Simulation summary

crystal; space group; system; measured; functional; remark; result
NbMnRuIr; No. 216; +1% biaxial strain in (111), no Poisson relaxation; -; HSE12s; -; computed band gap 0.00 eV
Cs3RbAu2Sb2; No. 6; -; -; r2SCAN+SOC; -; volume 41.6 Å³ per atom
PbSnSSe; P2/m; -1.6% biaxial strain in the (010) plane; -; MACE-MPA-0 (machine-learned potential); -; lowest optical phonon at the zone centre (negative if imaginary) -70.68 cm⁻¹
aluminum vanadate; No. 227; -; -; r2SCAN+D3(BJ)-ATM; -; static permittivity 9.9
In2AlBSb4; Amm2; -; -; PET-OMAD-S (machine-learned potential); without LO-TO splitting; top optical phonon 471 cm⁻¹
Al7As4Sb3; R3m; -; -; SevenNet-0 (machine-learned potential); -; volume 26.2 Å³ per atom
TaPtAl; No. 74; -; -; GGA-PBEsol; -; bulk modulus 228 GPa
NaLiH4O2BrI; No. 6; -; -; HSE06; -; computed smallest direct gap 4.885 eV
CuO; P42/mmc; -1.2% uniaxial strain along [001]; unstrained CuO (C2/c): volume 9.85 Å³/atom (diffraction); PET-MAD-S 1.6 (machine-learned potential); -; volume 10.7 Å³ per atom
niobium diarsenide; No. 12; (001) in-plane biaxial strain of +0.5%; unstrained NbAs2 (C2/m): band gap 0 eV (a metal, no gap); r²SCAN; -; computed band gap 0.00 eV
Na4Be4As3P; No. 107; -; -; AM05; doubtful; mean electron mass 0.38 electron masses
BaB2C2; I4/mcm; -; -; PET-OMAD-S (machine-learned potential); -; energy of formation -0.25 eV per atom
CaN6; No. 70; -; -; GGA-PBEsol; -; volume 13.0 Å³ per atom
Sc2BiAs; No. 166; -; -; GGA-PBEsol; -; energy of formation -1.05 eV per atom
CeAu2In; Fm-3m; -; -; r²SCAN; -; net moment 0.25 μB per atom
Sc2SeP; No. 166; -; -; SCAN; -; volume 19.6 Å³ per atom